Crystal	Symmetry	Case	Functional	Remark	Result	experiment
SnGe11Si2	R3m	-	SOGGA	doubtful: it includes the strain energy of another functional's geometry	energy of formation 0.03 eV per atom	-
Ta2O5	C2/m	-1.5% biaxial strain in the (010) plane	SevenNet-l3i5 (machine-learned potential)	-	energy relative to the unstrained cell 3.229 meV/atom; mean in-plane stress, positive in tension -1.859 GPa	-
ordered Zr0.8Ti0.2Zn	P4/mmm	-	GGA-PBEsol	-	reflectance at 589 nm 57.73 %; refractive index at 589 nm 3.407; extinction coefficient at 589 nm 3.581; refractive index at 193 nm 1.903; extinction coefficient at 193 nm 1.901	-
ZrO2	Pca21	-	GGA-PBEsol	doubtful	mean electron mass 1.91 electron masses	-
Ag3CuBr8	R-3m	at p = 2 GPa	r2SCAN meta-GGA	-	change in volume -4.021 %	-
FeNi5	P4/mmm	+1% biaxial strain in the (001) plane	EV93	-	net moment 0.97 μB per atom	-
Sc6Ru3Pd2	Immm	-	HSE06 hybrid DFT	-	energy of formation -0.78 eV per atom	-
CeLi2In	Fm-3m	-	GGA-PBEsol	-	volume 20.5 Å³ per atom	-
Na2CaGe	Fm-3m	-	OFR2	doubtful: the gap is so narrow that the bands may be inverted	hole mass (harmonic mean over directions) 0.086 m_e	-
PtNi3Ge2Si2	Pm	-	GGA-PBEsol	-	energy of formation -0.51 eV per atom	-
C6H10BrNPbS2	P-1	-	rVV10	doubtful	hole mass (harmonic mean over directions) 2.514 m_e	-
Sn2GeZnS4	Pm	-	rVV10	-	bulk modulus 27 GPa	-
GdNdO2	R-3m	-	HSE06 hybrid DFT	-	net moment 2.61 μB per atom	-
HfZr2Pt4Sb4	I-42m	-	HSE06 hybrid DFT	-	calculated smallest direct gap 1.984 eV	-
ordered Ni3Sn0.25Si0.75	P4/mmm	-	r2SCAN meta-GGA	-	energy of formation -0.35 eV per atom	-
Y3MnAl3Ga2	P-62m	-	MS2	-	density of states within about 0.2 eV of the Fermi level 0.412 states/eV per atom; spin polarisation near the Fermi level -44.34 %; largest spin moment on one atom 3.014 μB	-
Ir3RuO8	Immm	-	HSE06 hybrid DFT	-	volume 10.4 Å³ per atom	-
Y6In3O2	I4/mmm	+2.4% biaxial strain in the (001) plane	r2SCAN meta-GGA	-	calculated band gap 0.00 eV	-
SiO2	P1	under uniaxial strain of -1% in the [100] direction	GGA-PBEsol	doubtful: it relaxed to a cell whose proportions differ from the given one's by over 8%	volume 17.1 Å³ per atom	unstrained SiO2 (P1): volume = 14.74 Å³/atom (diffraction)
γ-TiAl	P4/mmm	under uniaxial strain of +0.75% in the [110] direction	DFT-LDA	-	volume 15.4 Å³ per atom	-
RhCoAl2	Fm-3m	-	r2SCAN meta-GGA	-	density of states within about 0.2 eV of the Fermi level 0.338 states/eV per atom; mean Fermi velocity 4.040 10⁵ m/s; shear modulus (Hill average) 110.2 GPa; Young's modulus (Hill average) 280.3 GPa; elastic constant C11 315.6 GPa; elastic constant C12 150.2 GPa	-
Zn2Hg2SSe3	R3m	-	HSE06 hybrid DFT	-	volume 25.4 Å³ per atom	-
Pt3PdGe4	Pm	-	DFT-LDA	-	density of states within about 0.2 eV of the Fermi level 0.267 states/eV per atom	-
Ru4Cu	I4/m	-	MACE-MPA-0 (machine-learned potential)	-	lowest optical phonon at the zone centre (negative if imaginary) 119.5 cm⁻¹	-